{"compound": "Zr2B3", "space_group": "Cmcm", "method": "r²SCAN", "energy of formation [eV per atom]": -0.93}
{"compound": "Nd₃Cu₃Sb₄", "space_group": "I4̄3d", "method": "r2SCANh", "density [g/cm³]": 7.98, "energy above competing phases [meV/atom]": -10}
{"compound": "TbThPd", "space_group": "P4₂/mcm", "method": "r²SCAN", "energy of formation [eV per atom]": -0.54}
{"compound": "CsRu₂O₆", "space_group": "Fd3̄m", "method": "r²SCAN", "density [g/cm³]": 5.53, "energy above competing phases [meV/atom]": 2, "cohesive energy [eV/atom]": 4.59, "states at Fermi level [per eV per atom]": 0.34}
{"compound": "Ni₅SbTe₂", "space_group": "I4/mmm", "method": "r2SCAN+rVV10", "density [g/cm³]": 8.25, "energy above competing phases [meV/atom]": -9, "cohesive energy [eV/atom]": 4.20, "states at Fermi level [per eV per atom]": 0.64}
{"compound": "Ta₂IrAl₃", "space_group": "R3̄m", "method": "r²SCAN", "calculated band gap [eV]": 0.00}
{"compound": "Ag₅IF₄", "space_group": "C2/m", "method": "r²SCAN", "energy of formation [eV per atom]": -0.99}
{"compound": "GdSc23Te12Se24", "space_group": "Pmm2", "method": "r2SCAN+rVV10", "energy of formation [eV per atom]": -1.77}
{"compound": "YGeTe₃", "space_group": "C2/m", "method": "r²SCAN", "density [g/cm³]": 5.02, "energy above competing phases [meV/atom]": -12, "cohesive energy [eV/atom]": 3.85}
{"compound": "RaBaCuScO₃Te", "space_group": "P4mm", "method": "r2SCAN+rVV10", "energy of formation [eV per atom]": -2.44}
{"compound": "Mg₂₆BeO₂₇", "space_group": "Fm3̄m", "method": "r2SCAN+rVV10", "density [g/cm³]": 3.62, "energy above competing phases [meV/atom]": 37, "cohesive energy [eV/atom]": 5.36}
{"compound": "Ta2O5", "space_group": "I4/mmm", "method": "r²SCAN", "energy of formation [eV per atom]": -3.05, "measured": "Ta2O5 (phase not stated): formation enthalpy -2090.9 kJ/mol (298 K)"}
{"compound": "Ga₃AlTa₂Sb₂O₁₆", "space_group": "P2", "method": "r²SCAN", "density [g/cm³]": 7.25, "energy above competing phases [meV/atom]": 22, "cohesive energy [eV/atom]": 5.59}
{"compound": "Ni13MnO14", "space_group": "P-1", "method": "r2SCAN+U", "bulk modulus [GPa]": 208}
{"compound": "RbK₂NaMg₆Sn₂O₁₂", "space_group": "C2/m", "system": "(001) face", "method": "DD-RSH-CAM, as a correction to r2SCAN+rVV10", "ionisation energy by DD-RSH-CAM [eV]": 2.63, "electron affinity by DD-RSH-CAM [eV]": -4.22}
{"compound": "Y₈(CN₂)₃N₆", "space_group": "P3̄1m", "method": "HSE", "energy of formation [eV per atom]": -1.27}
{"compound": "WCo₅", "space_group": "P6₃/mmc", "system": "(101̄1) face", "method": "r²SCAN", "surface energy [J/m²]": 2.73}
{"compound": "Co₂ZnSi", "space_group": "P4/mmm", "method": "r²SCAN", "energy of formation [eV per atom]": -0.27}
{"compound": "sulvanite-type Cu₃TaTe₄", "method": "r2SCAN+rVV10", "volume [Å³ per atom]": 25.7}
{"compound": "Zn8Al7SbAs8S8", "space_group": "R3m", "system": "(01-18) surface", "method": "r²SCAN", "surface energy [J/m²]": 0.55}
{"compound": "Ti₂GeSi₃", "space_group": "Amm2", "system": "(113) face", "method": "r²SCAN", "adsorption energy of H by r2SCAN [eV]": -0.32, "adsorption energy of CO by r2SCAN [eV]": -1.36, "adsorption energy of H less that of CO by r2SCAN [eV]": 1.04}
{"compound": "Pd₅Tl", "space_group": "C2/m", "method": "r²SCAN", "shear modulus [GPa]": 40, "Young's modulus [GPa]": 110}
{"compound": "Cu₂NiSn", "space_group": "Pmmn", "method": "r²SCAN", "volume [Å³ per atom]": 13.4, "measured": "Cu2NiSn (Fm-3m): volume 13.26 Å³/atom (diffraction)"}
{"compound": "Rb₆V₂O₇(O₂)", "space_group": "P2₁", "method": "r²SCAN", "hole self-trapping energy [eV]": 1.18, "depth of the self-trapped hole's level [eV]": 2.47}
{"compound": "MgTi₃C₂N₂", "space_group": "R3̄m", "system": "silicon dissolved at low concentration", "method": "r²SCAN", "heat of solution of Si on C's site [eV]": 3.78, "heat of solution of Si on C's site at saturation [eV]": 4.96, "change of volume by one atom of Si on C's site [Å³]": 11.1}
{"compound": "Ba4P2S", "space_group": "I-42d", "system": "(100) surface", "method": "RPBE", "remark": "relaxed again to a volume 8% larger than its try's", "adsorption energy of H by RPBE [eV]": 0.42}
{"compound": "InAl₇Sb₈", "space_group": "Pmn2₁", "method": "r2SCAN+rVV10", "shear modulus [GPa]": 31, "Young's modulus [GPa]": 78}
{"compound": "MgB10N10", "space_group": "P3m1", "method": "r²SCAN", "density [g/cm³]": 3.47, "cohesive energy [eV/atom]": 6.45}
{"compound": "AsS₂", "space_group": "C222₁", "method": "G0W0@r2SCAN (with r2SCAN's spin-orbit coupling added)", "calculated least direct gap by G0W0 with spin-orbit coupling [eV]": 3.06, "calculated excess of the least direct gap over the band gap by G0W0 with spin-orbit coupling [eV]": 0.05}
{"compound": "CuInZr₂S₆", "space_group": "P2₁/m", "method": "HSE", "calculated least direct gap [eV]": 1.69}
{"compound": "Pt₆TlGa₅", "space_group": "P6̄2m", "system": "(112̄0) face, slab: large", "method": "RPBE", "adsorption energy of H by RPBE [eV]": -0.26, "adsorption energy of S by RPBE [eV]": 0.15, "adsorption energy of H less that of S by RPBE [eV]": -0.41}
{"compound": "Ti₂Nb₄N₃Cl₅F", "space_group": "Pc", "method": "r2SCAN+D4", "volume [Å³ per atom]": 16.3}